Calculated properties

Formula & Space group & System & Functional & Volume [Å³ per atom] & lab value \\
\hline
Sb$_2$Se$_2$Te & R-3m & (0001) plane strained biaxially by +1% & r²SCAN+rVV10 & 29.2 & unstrained Sb2Se2Te (R3m): volume = 28.79 Å³/atom (diffraction) \\
hcp Ta & P63/mmc & - & PBEsol & 18.2 & Ta (P-421m): volume = 18.44 Å³/atom (295 K, diffraction) \\
Cs3SbAsBr9 & P3m1 & - & TPSS & 40.0 & - \\
bcc Fe & Im-3m & +3% biaxial strain in the (001) plane & WC & 11.2 & unstrained Fe (Im-3m): volume = 11.70 Å³/atom (8 K, diffraction) \\
LaGeAlTiO$_6$ & F-43m & - & LDA & 10.7 & - \\
HgIn & R-3m & (0001) plane strained biaxially by -0.75% & PET-OMAD-S (machine-learned potential) & 24.4 & unstrained HgIn (R-3m): volume = 24.12 Å³/atom (diffraction) \\
Ta$_3$Nb$_3$C$_2$N$_4$ & Cm & (001) plane strained biaxially by +1% & PBEsol & 10.7 & - \\
Ti$_2$Nb$_2$CoRu$_3$ & Fmmm & (100) plane strained biaxially by -2.25% & PET-OMat-S (machine-learned potential) & 14.9 & - \\